{"formula": "PbSn4S5", "sg": "I4/mmm", "case": "+1% uniaxial strain along [110]", "xc": "DFT-LDA", "E_strain [meV/atom]": 1.250, "uniaxial stress (+ tensile, − compressive) [GPa]": 1.592}
{"formula": "AgIO4", "sg": "I-42m", "case": "(001)-plane biaxial strain: +2%", "xc": "r2SCAN+rVV10", "E_strain [meV/atom]": 2.575, "average in-plane normal stress (+ tensile, − compressive) [GPa]": 1.470}
{"formula": "TiZn2", "sg": "Fd-3m", "case": "started as R32", "xc": "GGA-PBEsol", "calculated density [g cm⁻³]": 6.832, "average nearest-neighbor distance ⟨dNN⟩ [angstrom]": 2.628, "unit-cell edge length a [angstrom]": 7.029, "shortest Zn nearest-neighbor distance [angstrom]": 2.485}
{"formula": "Mg2Cd4S5Se", "sg": "P3m1", "xc": "PET-OMat-S (machine-learned potential)", "bulk modulus B [GPa]": 52}
{"formula": "SiSn", "sg": "Pmma", "case": "-3.6% biaxial strain in the (100) plane", "xc": "GGA-PBEsol", "lowest zone-center optical phonon frequency (negative if imaginary) [1/cm]": 23.17}
{"formula": "La2LuAl3O9", "sg": "Cmmm", "case": "at 7.5 GPa", "xc": "GGA-PBE", "unit-cell edge length a [angstrom]": 5.272, "lattice parameter b [angstrom]": 15.78, "unit-cell parameter c [angstrom]": 3.721, "calculated density [g cm⁻³]": 7.270, "average nearest-neighbor distance ⟨dNN⟩ [angstrom]": 2.004, "shortest center-to-vertex distance in the La coordination polyhedron [angstrom]": 2.600}
{"formula": "K3Sb", "sg": "P63/mmc", "xc": "GW (G0W0@PBE)", "computed Eg [eV]": 0.71, "experiment": "band gap = 1.1 eV (hexagonal, Na3As type, n-type)"}
{"formula": "Hf2Ni2Si3Ta", "sg": "Cm", "xc": "GGA-PBEsol", "E_form [eV atom⁻¹]": -0.88}
{"formula": "ScGeBiSe4", "case": "sheet", "xc": "HSE06 hybrid DFT", "computed Eg [eV]": 1.51}
{"formula": "NbTe4W", "sg": "P-6m2", "xc": "r2SCAN+rVV10", "remark": "doubtful: it includes the strain energy of another functional's geometry", "E_form [eV atom⁻¹]": -0.29}
{"formula": "GeSi3Zr2", "sg": "C2", "xc": "GGA-PBEsol", "density of states within about 0.2 eV of the Fermi energy [states/eV per atom]": 0.330}
{"formula": "TaTe8W", "sg": "P422", "case": "[001] axis strained uniaxially by -1%", "xc": "r2SCAN meta-GGA", "computed Eg [eV]": 0.00}
{"formula": "CdF8Sr3", "sg": "Pm-3m", "xc": "GGA-PBE", "effective mass of electrons [mₑ]": 0.59}
{"formula": "Mn2NiPt", "sg": "Cmmm", "xc": "GGA-PBEsol", "calculated density [g cm⁻³]": 11.33, "average nearest-neighbor distance ⟨dNN⟩ [angstrom]": 2.606, "unit-cell edge length a [angstrom]": 5.605, "lattice parameter b [angstrom]": 6.728, "unit-cell parameter c [angstrom]": 2.828, "mean Mn-site bond distance (CN = 12) [angstrom]": 2.676}
{"formula": "Ga5AlP6", "sg": "Cm", "xc": "GGA-PBE", "harmonic average of the effective mass of holes over crystal directions [mₑ]": 0.220}
{"formula": "AsFe2O5", "sg": "C2/c", "xc": "r2SCAN meta-GGA", "computed E_CBM − E_VBM over the mesh k-points only (may exceed the true Eg, taken as 0 if below 0.1 eV) [eV]": 0.00}
{"formula": "HfO8Ti3", "sg": "C2/m", "xc": "GGA-PBE", "harmonic average of the effective mass of holes over crystal directions [mₑ]": 2.502}
{"formula": "Al6MoTi", "sg": "P4/mmm", "case": "[001] axis strained uniaxially by +1%", "xc": "GGA-PBE", "mean strain normal to the load axis [%]": -0.159}
{"formula": "BaF4Sr", "sg": "P4/mmm", "xc": "GGA-PBE", "effective mass of electrons [mₑ]": 0.54}
{"formula": "InN5Sc4", "sg": "Immm", "case": "[001] axis strained uniaxially by -1.2%", "xc": "PET-MAD-S 1.6 (machine-learned potential)", "cell volume per atom [Å^3/atom]": 11.5}
{"formula": "Pt2Pd2GeSi3", "sg": "Pm", "case": "-2.4% biaxial strain in the (001) plane", "xc": "PET-MAD-S 1.6 (machine-learned potential)", "E_strain [meV/atom]": 13.79, "average in-plane normal stress (+ tensile, − compressive) [GPa]": -6.086}
{"formula": "zincblende InSb", "sg": "F-43m", "case": "[111] axis strained uniaxially by -1.6%", "xc": "DFT-LDA", "cell volume per atom [Å^3/atom]": 33.7, "experiment": "unstrained InSb (F-43m): volume = 33.98 Å³/atom (diffraction)"}
{"formula": "CoPtSi2", "sg": "P21", "case": "(001)-plane biaxial strain: -1%", "xc": "GGA-PBE", "cell volume per atom [Å^3/atom]": 12.8}
{"formula": "SnMoO4", "sg": "Cmmm", "case": "+1.5% biaxial strain in the (001) plane", "xc": "MACE-MPA-0 (machine-learned potential)", "cell volume per atom [Å^3/atom]": 12.6}
{"formula": "double perovskite Ba2O6WZn", "xc": "LAK", "computed Eg [eV]": 3.44}
{"formula": "Al3N8V3", "sg": "R-3m", "case": "(0001)-plane biaxial strain: -4.5%", "xc": "DFT-LDA", "computed Eg [eV]": 0.00}
{"formula": "Ge4SSe3", "sg": "Pm", "case": "(001)-plane biaxial strain: +2%", "xc": "rev-vdW-DF2", "computed Eg [eV]": 0.99, "experiment": "GeS0.25Se0.75 (alloy, Pnma): band gap = 1.27 eV (nanostructure, diffuse reflectance)"}
{"formula": "NTiW", "sg": "P3m1", "case": "[0001] axis strained uniaxially by -1.5%", "xc": "revTPSS", "density of states within about 0.2 eV of the Fermi energy [states/eV per atom]": 0.387, "average Fermi velocity [10⁵ m/s]": 5.411}
{"formula": "Al3MoTi4", "sg": "Cm", "case": "(100)-plane biaxial strain: -3%", "xc": "r2SCAN meta-GGA", "E_strain [meV/atom]": 20.87, "average in-plane normal stress (+ tensile, − compressive) [GPa]": -6.042}
{"formula": "CuMnO7V2", "sg": "C2", "xc": "HSE06 hybrid DFT", "total magnetic moment per atom [μ_B/atom]": 0.36}
{"formula": "AgSn2", "sg": "Fm-3m", "xc": "GGA-PBE", "remark": "doubtful", "density of states within about 0.2 eV of the Fermi energy [states/eV per atom]": 0.531, "average Fermi velocity [10⁵ m/s]": 10.24}
{"formula": "C3Nb2W", "sg": "P-3m1", "case": "(0001)-plane biaxial strain: -2%", "xc": "r2SCAN meta-GGA", "density of states within about 0.2 eV of the Fermi energy [states/eV per atom]": 0.400}